compound  space group  case  functional  remark  result  observed
barium molybdate (BaMoO$_{4}$)  I4$_{1}$/amd  -  DD-r2SCANH  -  calculated smallest direct gap 7.025 eV  BaMoO4 (scheelite, I41/a): optical gap = 4.47 eV (powder, ball-milled 30 min at 850 rpm, crystallite size 27 nm, UV-Vis absorption)
MnAlSn  Pnma  -  r2SCAN  -  calculated smallest direct gap 0.870 eV  -
Ag$_{2}$HgSnSTe$_{3}$  Cm  -  r2SCANh  doubtful  calculated smallest direct gap 0.519 eV  -
OsSi$_{4}$P$_{4}$  P1  ε_[010] = -3%, uniaxial  HISS  -  calculated smallest direct gap 2.879 eV  -
ScAl$_{2}$CNO  R$\bar{3}$m  ε_[11$\bar{2}$0] = +3%, uniaxial  M11  doubtful: the k-mesh, or the interpolation on it, may be too coarse  calculated smallest direct gap 8.810 eV  -
BaHfS3  Cmmm  -  M06  -  calculated smallest direct gap 2.529 eV  -
Be2Mg2Se3Te  R3m  -2% uniaxial strain along [1-100]  DD-RSH-CAM  -  calculated smallest direct gap 2.479 eV  -
iodine trichloride (ICl$_{3}$)  P$\bar{1}$  under 2 GPa pressure  r2SCAN+D3(BJ)  -  calculated smallest direct gap 1.702 eV  -
LiY2AuO2Te2  P-4m2  +1.6% uniaxial strain along [100]  SCAN  -  calculated smallest direct gap 1.438 eV  -
AlB$_{2}$N$_{3}$  Cmc2$_{1}$  -  B3LYP  -  calculated smallest direct gap 6.643 eV  -
wurtzite gallium phosphide  P6$_{3}$mc  -  GW (G0W0 from PBE)  -  calculated smallest direct gap 2.019 eV  GaP (P63mc): band gap = 2.19 eV (nanostructure, film, 10 K, photoluminescence excitation)
Pb$_{5}$S$_{3}$Se$_{2}$  R$\bar{3}$m  ε_[0001] = -4.5%, uniaxial  HSE06  -  calculated smallest direct gap 0.715 eV; strain energy per atom 9.299 meV per atom; longitudinal stress in uniaxial tension (+) or compression (−) -2.272 GPa  -